TPSS gives a 2D slab of Sn3PtS2Se6 (remark: doubtful: it includes the strain energy of another functional's geometry) a formation energy per atom of -0.4 eV per atom.
GGA-PBEsol gives Ti2TaMoSi4 (space group Pmm2, orthorhombic) an atomic volume of 15 A^3/atom.
GGA-PBE predicts that the neutral Al self-interstitial (Al_i) in Pb4Al2TaNbO12 (space group I4/mmm, tetragonal) (cell size N_atoms = 40) (remark: doubtful) has a total magnetization of the cell of 0.111 μ_B and a highest spin magnetic moment among all atomic sites of 0.018 μ_B.
HSE predicts that Li2AlInTe4 (space group I-4, tetragonal) (remark: doubtful: it includes the strain energy of another functional's geometry) has an E_mix (ref. LiInTe2 and LiAlTe2, both I-42d) of -0.883 meV atom⁻¹.
GGA-PBEsol gives Ir9Ag2Cu (space group Pm, monoclinic) a D_calc of 19.49 g cm⁻³, a mean nearest-neighbour (NN) spacing of 2.661 Å, an a-axis lattice constant of 6.464 Å, a unit cell dimension b of 2.723 Å, a c of 10.08 Å and a conventional unit-cell parameter β of 105.3 °.
DFT-LDA gives the (010) surface of Pt3Se4Te2 (space group C2/m) (7.7 Å film) (remark: doubtful: it includes the strain energy of another functional's geometry) a surface energy γ of 1.0 J/m^2.
HSE predicts that TlInTe5 (space group I-4, tetragonal) has a calculated band gap of 0.8 eV.
GGA-PBEsol gives a neutral Zr monovacancy (VZr) (site 2 of 2) in HfZr2TiN4 (space group R3m, rhombohedral) (cell size N_atoms = 32) a DOS within ~0.4 eV of EF of 0.300 states/eV per atom.
GGA-PBEsol gives Nb2RhGa (space group Pmmm) an a-axis lattice constant of 2.820 Å, a unit cell dimension b of 4.075 Å, a c of 5.411 Å, a D_calc of 9.574 g cm⁻³, a mean nearest-neighbour (NN) spacing of 2.688 Å and a shortest interatomic distance of 2.671 Å.
HSE06@PBE gives beta-Si3N4(0001) surface (4.3 Å thick film) a valence band maximum below the vacuum level of 6.7 eV.
GGA-PBEsol predicts that KYCdN2 (space group P-4m2, tetragonal) has a bulk modulus B of 44 GPa.
GGA-PBE gives Cu2InGaO4(11-20) surface (space group P-3m1, trigonal) (8.0 Å thick film) a surface energy γ of 0.7 J/m^2.
GGA-PBEsol gives ZnGeP2 (space group P-4m2, tetragonal) an a-axis lattice constant of 3.806 Å and a c of 5.452 Å.
GGA-PBEsol predicts that the (001) surface of FeRu (space group Fd-3m) (5.5 Å film) (remark: not the ground state) has an electron work function of 4.9 eV.
DFT-LDA predicts that zinc-blende GaN(110) surface (6.4 Å thick film) has an electron affinity of 4.6 eV. As measured, GaN (P63mc) has an electron affinity of 4 eV.
GGA-PBEsol predicts that zincospiroffite (Zn2Te3O8) has an a-axis lattice constant of 12.57 Å, a unit cell dimension b of 5.209 Å, a c of 11.68 Å, a D_calc of 5.648 g cm⁻³, a mean nearest-neighbour (NN) spacing of 1.939 Å and a conventional unit-cell parameter β of 99.38 °. As measured, it has a = 12.681, b = 5.2, c = 11.786 Å (single crystal, single-crystal X-ray diffraction, on the paper's own axes).